Calculated properties

Zn2Cd2SSeTe2 in Amm2 by DFT-PBEsol → calculated smallest direct gap 0.452 eV
CH2ClI in Pna21, under biaxial strain of -0.5% in the (001) plane by HSE06+D3(BJ) → calculated smallest direct gap 4.668 eV, hole mass (harmonic mean over directions) 2.459 m_e
Rb2NbSeCl5 in I4mm by r2SCANh → calculated smallest direct gap 2.626 eV, median energy of the optical transitions 7.942 eV
LuAlTa2N4O2 in Fmm2 by LC-ωPBE → calculated smallest direct gap 5.101 eV, median energy of the optical transitions 11.15 eV
wurtzite MgS by GW (G0W0@r2SCAN) → calculated smallest direct gap 5.495 eV
Nb2Sn3S10 in C2/m, strained +4.5% in shear between [010] and [100] by PBE0 → calculated smallest direct gap 1.511 eV
Al6Te2Se3S in P3m1, under biaxial strain of +2% in the (0001) plane by HSEsol → calculated smallest direct gap 2.009 eV, hole mass (harmonic mean over directions) 0.551 m_e
hexachlorobenzene (C6Cl6) by SCAN+rVV10 → calculated smallest direct gap 3.537 eV
Bi2OS2 in P4/nmm, 4 GPa by HSE06+D3 → calculated smallest direct gap 1.191 eV; vs measured: Bi2OS2 (P4/nmm): optical gap = 0.99 eV (from a Tauc plot that assumes a direct transition, at an unstated temperature, by diffuse reflectance, on a powder)
MgLi2SnS4 in I-42m by DFT-PBEsol → calculated smallest direct gap 2.201 eV
BaSc2Te4O12 in P-1, uniaxial strain ∥ [100]: -2.4% by mBEEF → calculated smallest direct gap 4.072 eV
La2Hf2O7 in P21 by hybrid DFT (HSE06) → calculated smallest direct gap 5.874 eV
KMgBiI6 in P312, under biaxial strain of +1.5% in the (0001) plane by DFT (r2SCAN) → calculated smallest direct gap 3.148 eV
Ag2HfSO6 in Fm-3m, 5 GPa by hybrid DFT (HSE06) → calculated smallest direct gap 4.500 eV, hole mass (harmonic mean over directions) 2.448 m_e
Ga5C3N in P63mc by hybrid DFT (HSE06) → calculated smallest direct gap 1.313 eV
rutile SnO2 in P42/mnm by DFT-PBEsol → calculated smallest direct gap 0.876 eV; vs measured: band gap = 3.5 eV (n-type electrode)